Calculated properties

With optB88-vdW, we obtain for ordered Pb2SnSe2.5Te0.5 [P3m1] a calculated smallest direct gap of 0.383 eV.

With r2SCANh, we obtain for CaZnAsI [R-3m] a calculated smallest direct gap of 1.635 eV.

With B1WC, we obtain for Cd4Zn6TeS3Se6 [Pm] a calculated smallest direct gap of 1.711 eV.

With HSE06 hybrid DFT, we obtain for AuGaS2 [I-42d] a calculated smallest direct gap of 1.068 eV and a hole mass (harmonic mean over directions) of 0.369 m_e.

With B3PW91, we obtain for Ti2Pd2GaSb [Ama2] (at 10 GPa) a calculated smallest direct gap of 1.412 eV.

With HSEsol, we obtain for MgCd5S5Se [P3m1] a calculated smallest direct gap of 1.744 eV and a hole mass (harmonic mean over directions) of 0.456 m_e.

Calculations on ordered Ge0.5Sn0.25Si0.25O2 [Pmmm] with DFT-LDA yield a calculated smallest direct gap of 1.646 eV.

Calculations on MgZnO2 [C2/m] (at 16 GPa) with HSE06 hybrid DFT yield a calculated smallest direct gap of 4.584 eV. As measured, MgZnO2 (alloy, P63mc) has a band gap of 4.5 eV (film).

Calculations on Ag2GeTe3 [Cmc2_1] (-3% biaxial strain in the (100) plane) with SCAN0 yield a calculated smallest direct gap of 1.478 eV.

With B3PW91, we obtain for B4BiAsSb2 [Amm2] a calculated smallest direct gap of 1.626 eV and a median energy of the optical transitions of 5.919 eV.

With DFT (PBEsol), we obtain for ordered Sr2Zn0.5Cd0.5Si2OS6 [P-4] (+3% uniaxial strain along [100]) a calculated smallest direct gap of 3.199 eV.

Calculations on POCl3 [Pmn2_1] with evGW@r2SCAN yield a calculated smallest direct gap of 9.675 eV and a median energy of the optical transitions of 15.56 eV.

With r2SCAN+D3(BJ), we obtain for C7H9N [C2/c] (at 1.5 GPa) a calculated smallest direct gap of 3.976 eV.

Calculations on ordered Ba0.25Sr0.75O2 [Pmm2] (+3.38% shear strain between [001] and [100]) with GW (G0W0 from PBEsol) yield a calculated smallest direct gap of 5.269 eV and a median energy of the optical transitions of 12.24 eV.

Calculations on NaAuS2 [C2/m] (on the lattice of NaAuSe2) with HSE06 hybrid DFT (remark: doubtful) yield a calculated smallest direct gap of 1.614 eV.

With HSE12s, we obtain for Sc2Al3BN6 [R3] (on the lattice of Ga2Al3BN6) a calculated smallest direct gap of 5.004 eV.

With HSE12, we obtain for Mg3Cd4Se7 [R3m] a calculated smallest direct gap of 2.187 eV and a hole mass (harmonic mean over directions) of 0.441 m_e.

With HSE06 hybrid DFT, we obtain for WSTe [Cm] a calculated smallest direct gap of 1.050 eV.

With HISS+SOC, we obtain for stannite Cu2ZnGeSe4 [I-42m] a calculated smallest direct gap of 1.318 eV. Experimentally, Cu2ZnGeSe4 (I-4) has a band gap of 1.38 eV (powder, diffuse reflectance).

With DD-RSH-CAM, we obtain for C4H10Cl2N6O4Zn [P2_1/c] a calculated smallest direct gap of 8.862 eV.

Calculations on Ba2AuN [R-3m] with DFT (PBEsol) yield a calculated smallest direct gap of 0.499 eV.

Calculations on PbZn7O8 [P3m1] (+3% biaxial strain in the (0001) plane) with DFT (PBEsol) yield a calculated smallest direct gap of 1.936 eV.

Calculations on C4H10N4O2 [P-1] with r2SCAN0 yield a calculated smallest direct gap of 7.520 eV.

With r2SCAN+D3(BJ), we obtain for Ti2SnPtS8 [P2/m] (+0.5% biaxial strain in the (001) plane) (remark: doubtful: the gap is so narrow that the bands may be crossed or inverted) a calculated smallest direct gap of 0.667 eV.